Calculated properties

compound & space group & case & method & remark & result & expt. \\
\hline
Re4MnNi4As2TeO28 & P312, No. 149 & - & r2SCAN+U+rVV10 & - & shear modulus of elasticity 44 GPa; elastic modulus 108 GPa & - \\
NiAs-type TiSb & P63/mmc, No. 194 & - & r2SCAN & - & formation enthalpy -0.57 eV atom⁻¹ & formation enthalpy = -126.6 kJ/mol (powder, 298 K, high-temperature direct synthesis calorimetry) \\
BiCs3S4 & Pnma, No. 62 & - & PBEsol & - & net spin moment 0.00 μB/atom & - \\
GaZn2CdNaSe4S & P212121, No. 19 & - & r2SCAN & - & bulk modulus B 45 GPa & - \\
TaAg3Te3Se & Cmc21, No. 36 & - & r2SCAN & - & density ρ 6.15 g cm⁻³; energy above the convex hull of competing phases 10 meV atom⁻¹; cohesion energy 3.56 eV atom⁻¹ & - \\
Cu2Cs3Cl5 & Pnma, No. 62 & - & HSE06 & - & calculated E_g^dir 4.10 eV; bandgap calculated with spin–orbit coupling (SOC) 4.08 eV & - \\
Hf3Co2CuInSb2 & Imm2 & (010) surface, no spin & r2SCAN & - & valence band maximum below the vacuum level 4.09 eV & - \\
CuY2KTeSe3 & Cmcm, No. 63 & - & r2SCAN+rVV10 & - & density ρ 5.02 g cm⁻³; energy above the convex hull of competing phases 5 meV atom⁻¹; cohesion energy 4.72 eV atom⁻¹ & - \\
BaBiO2(IO3) & Cmc21 & - & HSE06 & - & net spin moment 0.00 μB/atom & - \\
BaLa2O4 & R-3m & - & r2SCAN+U & - & density ρ 6.37 g cm⁻³; energy above the convex hull of competing phases 15 meV atom⁻¹ & - \\
TbGeSe3 & R-3, No. 148 & (0001) surface & r2SCAN+D4 & - & γ_surf 0.11 J/m² & - \\
CdSr2As2 & Cmc21, No. 36 & elements: metals & r2SCAN+rVV10 & - & energy cost of the most favourable interchange of two atoms of different species 2.36 eV & - \\
Sn4InSb & P3m1, No. 156 & - & PBEsol & - & atomic volume 34.6 Å³/atom & - \\
Al2Re2GeSi & P4mm, No. 99 & - & r2SCAN & - & calculated band-gap energy 0.45 eV & - \\
MnSrO3 & R-3m, No. 166 & - & HSE06 & - & net spin moment 0.00 μB/atom & - \\
Sm3BCN4 & Imm2, No. 44 & - & r2SCAN & - & density ρ 7.78 g cm⁻³; energy above the convex hull of competing phases 107 meV atom⁻¹; density of states at the Fermi energy 0.14 per eV per atom & - \\
AlGaSb2 & I-42d, No. 122 & - & an optimally tuned hybrid (PBE-based) & - & short-range HFX fraction α_SR (tuned) 27.2 %; mean-square spread of the Wannier orbital chosen for optimal tuning 4.01 Å² & - \\
ScMg2SbN4 & P2/c, No. 13 & - & r2SCAN+rVV10 & - & density ρ 5.23 g cm⁻³; energy above the convex hull of competing phases 28 meV atom⁻¹; cohesion energy 4.72 eV atom⁻¹ & - \\
alpha-B6O & - & - & TASK & - & calculated energy difference ΔE_g between the smallest direct and fundamental band gaps in TASK 0.00 eV & - \\
Cu2O & C2/m, No. 12 & (401) surface & r2SCAN+U & - & valence band maximum below the vacuum level 6.07 eV & Cu2O (Pn-3m): ionisation energy = 5.4 eV \\
RhCoBeO4 & P4122, No. 91 & (001) surface, nonmagnetic calculation & r2SCAN & may be polar & γ_surf 2.06 J/m² & - \\
Zn9O9HF & Pnma, No. 62 & - & HSE06+D3 & - & formation enthalpy -1.57 eV atom⁻¹ & - \\
Ca4Al6O12S & I-43m & - & r2SCAN & - & net spin moment 0.00 μB/atom & - \\
TiCa4N4 & P-43n, No. 218 & nonmagnetic calculation & r2SCAN & - & density ρ 3.28 g cm⁻³; cohesion energy 4.85 eV atom⁻¹ & - \\
Mg2SiO4 & Fd-3m & (100) surface & r2SCAN+rVV10 & - & valence band maximum below the vacuum level 7.75 eV & - \\
GaCuCaBaO3Se & P4/nmm, No. 129 & (001) surface & HSE06, as a correction to r2SCAN+rVV10 & - & ionization energy I from DFT-HSE06 1.93 eV; E_vac − E_CBM (HSE06, most stable face) -0.01 eV & - \\
Zr2RbN3 & P63/mmc, No. 194 & nonmagnetic calculation & r2SCAN & - & density ρ 5.78 g cm⁻³; cohesion energy 5.92 eV atom⁻¹ & - \\
GaCo4Y & Cccm, No. 66 & - & r2SCAN & - & net spin moment 1.07 μB/atom & GaCo4Y (alloy, P6/mmm): saturation moment per atom = 0.7167 μB (4 K, magnetisation to 9 T) \\
W4VGe2Si & I4/mcm, No. 140 & - & r2SCAN & - & net spin moment 0.00 μB/atom & - \\
Tc2TiSi & Fm-3m, No. 225 & - & r2SCAN & - & shear modulus of elasticity 93 GPa; elastic modulus 248 GPa & - \\
Sc2GaN & P63/mmc & - & r2SCAN & - & bulk modulus B 118 GPa & - \\
HgBaS2 & Pa-3, No. 205 & - & r2SCAN+rVV10 & - & density ρ 5.66 g cm⁻³; energy above the convex hull of competing phases 45 meV atom⁻¹; cohesion energy 3.64 eV atom⁻¹ & HgBaS2 (Pmc21): density = 5.92 g/cm³ (measured density) \\